Simulation summary

Au8Al2Sn (space group C2/m) / r2SCAN / bare plasma frequency ωpl 5.85 eV / Fermi-surface rms average of vF 9.74 ×10⁵ m/s / interconnect figure of merit ρλ 14.9 ×10⁻¹⁶ Ω m² / ħω_p,min 5.74 eV / highest plasma frequency ωp in any direction 5.94 eV / ρλ along the most favorable axis 14.2 ×10⁻¹⁶ Ω m²
AcUPu2O8 (space group Pmmm) / r2SCAN / formation enthalpy -3.60 eV per atom
La4C2Cl5 (space group Immm) / r²SCAN+rVV10 / smallest carbon–carbon separation d_min 1.42 Å / nearest-neighbour La–C distance 2.30 Å / nearest-neighbour La–Cl distance 2.95 Å
Ni2Se2BrCl (space group Pmm2) / r²SCAN+rVV10 / mean atoms-in-molecules (AIM) basin volume for Ni 10.3 Å3 / mean atoms-in-molecules (AIM) basin volume for Se 22.8 Å3 / mean atoms-in-molecules (AIM) basin volume for Br 29.2 Å3 / mean atoms-in-molecules (AIM) basin volume for Cl 25.4 Å3
AgAsSe2 (space group P4mm) / r2SCAN / cell volume per atom 22.6 A^3/atom [lab value: AgAsSe2 (R-3m): volume 22.54 Å³/atom (diffraction)]
Sr2ScPd3As4 (space group P-4m2) / r2SCAN / nearest-neighbour Pd–As distance 2.52 Å / nearest-neighbour Sc–As distance 2.68 Å / nearest-neighbour Sr–As distance 3.34 Å
Tl4Br3Cl (space group P2/c) / r²SCAN+rVV10 / nearest-neighbour Tl–Cl distance 3.20 Å / nearest-neighbour Tl–Br distance 3.26 Å
C14H18F2N6O6 (space group P-1) / r²SCAN+rVV10 / ⟨q_Bader⟩(C) 0.85 e / ⟨q_Bader⟩(H) 0.28 e / ⟨q_Bader⟩(O) -1.26 e / ⟨q_Bader⟩(N) -1.32 e / ⟨q_Bader⟩(F) -0.69 e
Ba3Cr2O6 (space group R-3c) / r²SCAN+U / valence-band effective DOS at 300 K 1.4e+21 per cm³ / separation of the two highest valence bands in the VBM spin channel 0.00 eV / magnitude of the VBM offset between spin channels 0.02 eV
Na3TmSc2Se6 (space group C2/m) / r²SCAN shifted to the HSE06 gap / static refractive index n(0) 2.43 / high-frequency relative permittivity 5.89 / index of refraction at 589 nm 2.62 / static electronic birefringence 0.173 / 589 nm birefringence 0.257 / E_onset (direct absorption, α = 1/μm) 3.11 eV
Y2Ru3Pd (space group R-3m) / r2SCAN / smallest ruthenium–ruthenium separation d_min 2.61 Å / nearest-neighbour Ru–Pd distance 2.73 Å / nearest-neighbour Y–Ru distance 3.08 Å
Ca2NiZn2 (space group C2/m) / r2SCAN / cell volume per atom 21.6 A^3/atom
β-hafnium fluoride / r2SCAN / elastic modulus c11 294 GPa / elastic modulus c12 103 GPa / elastic modulus c13 79.3 GPa / elastic modulus c22 265 GPa / elastic modulus c23 115 GPa / elastic modulus c33 223 GPa
Ba3CaAg4 (space group P4/mmm) / r2SCAN / imaginary part of the interband dielectric function at 3 eV 8.5 / imaginary part of the interband dielectric function at 5 eV 3.9
Rb2HfS4 (space group Pbca) / r²SCAN+rVV10 shifted to the HSE06 gap / static refractive index n(0) 2.16 / high-frequency relative permittivity 4.65 / index of refraction at 589 nm 2.28 / static electronic birefringence 0.133 / 589 nm birefringence 0.191 / Vd 11
ScHfZn2 (space group P4/mmm) / r2SCAN / average interband ε₂ between 800 and 2500 nm 18